DFT results

compound	space group	system	theory	remark	volume [Å³/atom]	observed
NbGa	Cmcm	-1.5% biaxial strain in the (010) plane	r2SCAN meta-GGA	-	16	-
FeSi2	P4/mmm	-2.4% biaxial strain in the (001) plane	HSE06 hybrid DFT	-	12	unstrained FeSi2 (P4/mmm): volume 12.88 Å³/atom (diffraction)
VMo2CrO6	R3	-	r2SCAN meta-GGA	doubtful: the cells may be in different spin or electronic states, so their differences needn't come from the stated change	10	-
TaW3C2N2	P3m1	-	PET-OMAD-S (machine-learned potential)	-	10	-
Sr2SeH2	P-3m1	-	DFT (PBEsol)	-	22	-
Mn2FeAl	P4/mmm	-	HISS	doubtful: it relaxed to a cell whose proportions differ from the given one's by over 8%	16	-
WReS4	P-6m2	-	rVV10	-	19	-
Ga4AlP2Bi3	R3m	-	DFT-LDA	-	26	-
MgSc3Fe2	P4/mmm	-	r2SCAN meta-GGA	doubtful: the cells may be in different spin or electronic states, so their differences needn't come from the stated change	18	-
aluminium antimonide	-	(110) biaxial strain, ε = +1.5%	AM05	-	30	unstrained AlSb (F-43m): volume 28.86 Å³/atom (diffraction)
Mg2CdZn2Se5	I-4m2	-	DFT (PBEsol)	-	25	-
CuAgO	Cmcm	-	r2SCAN meta-GGA	-	14	-